DFT-PBEsol run on orthorhombic NbTaCSi (Pmm2, No. 25) finished: DOS within ~0.2 eV of EF = 0.573 states/eV per atom, Fermi-surface average of vF = 2.888 10⁵ m/s
DFT-PBEsol run on trigonal Pb2GeSe3 (P-3m1, No. 164) finished: softest optical mode frequency at q = 0 (negative if unstable) = -38.04 1/cm
GLLB-SC run on tetragonal InPS4 (I-4, No. 82), +1% biaxial strain in the (001) plane finished: calculated Eg^dir = 4.146 eV [observed: unstrained InPS4 (I-4): band gap = 3.44 eV]
DFT-PBEsol run on hexagonal MoP (molybdenum monophosphide) (P-6m2, No. 187), +2.4% biaxial strain in the (0001) plane, other dimensions held (remark: without LO-TO splitting) finished: highest optical phonon frequency at Γ = 388 1/cm [observed: unstrained MoP (P-6m2): highest zone-centre phonon = 409 cm⁻¹ (single crystal, Raman at room temperature)]
SevenNet-l3i5 (machine-learned potential) run on orthorhombic ordered Hg0.5Cd0.5Se0.5Te0.5 (Pmm2, No. 25), on the lattice of HgZnSeTe (remark: without LO-TO splitting) finished: highest optical phonon frequency at Γ = 196 1/cm
DFT-PBEsol run on cubic ordered Sn0.5Si0.5O2 (F-43m, No. 216) (remark: doubtful: it includes the strain energy of another functional's geometry) finished: enthalpy of formation = -2.04 eV/atom
DFT-PBEsol run on Sr2HfRuO6 (P4/mmm) (remark: not the ground state) finished: volume per atom = 12.9 Å3/atom
DFT-r2SCAN run on K2NiF4-type calcium orthosilicate (I4/mmm, No. 139) finished: energy difference ΔE with respect to the Pnma phase = 149.6 meV atom⁻¹
GFN1-xTB (tight binding) run on monoclinic Ti4NbN5 (C2/m, No. 12) finished: B0 = 238 GPa
DFT-PBEsol run on orthorhombic BaPbTi2O6 (Amm2, No. 38) finished: enthalpy of formation = -2.84 eV/atom
DFT-PBEsol run on orthorhombic Hf2TiSnO8 (Immm, No. 71), +1.5% uniaxial strain along [010], other dimensions held finished: effective mass of electrons = 0.70 m_0
DFT-PBEsol run on rhombohedral Hf3Mo3Sn2 (R32, No. 155), -1.2% biaxial strain in the (11-20) plane finished: DOS within ~0.2 eV of EF = 0.929 states/eV per atom, total energy per atom referenced to zero strain = 3.943 meV atom⁻¹, average in-plane normal stress (+ tensile, − compressive) = -3.009 GPa
DFT-PBEsol run on orthorhombic Ba2YInSe5 (Cmc21, No. 36), +4.5% biaxial strain in the (001) plane, other dimensions held finished: hole effective mass mh* harmonically averaged over directions = 0.564 m_0, average in-plane normal stress (+ tensile, − compressive) = 3.297 GPa
DFT-PBE run on monoclinic NiCu (C2/m, No. 12), +2.4% shear strain between [001] and [010] finished: total magnetic moment per atom = 0.09 μB/atom
PET-OMAD-S (machine-learned potential) run on AlB7N8 (P-6m2) (remark: doubtful: it includes the strain energy of another functional's geometry) finished: enthalpy of formation = -0.90 eV/atom
HSE06@PBE run on monoclinic SnPb3Se2Te2 (Pm, No. 6) (remark: doubtful: the step to a band edge, which was taken from another method's bands, may not hold here) finished: calculated Eg^dir = 0.578 eV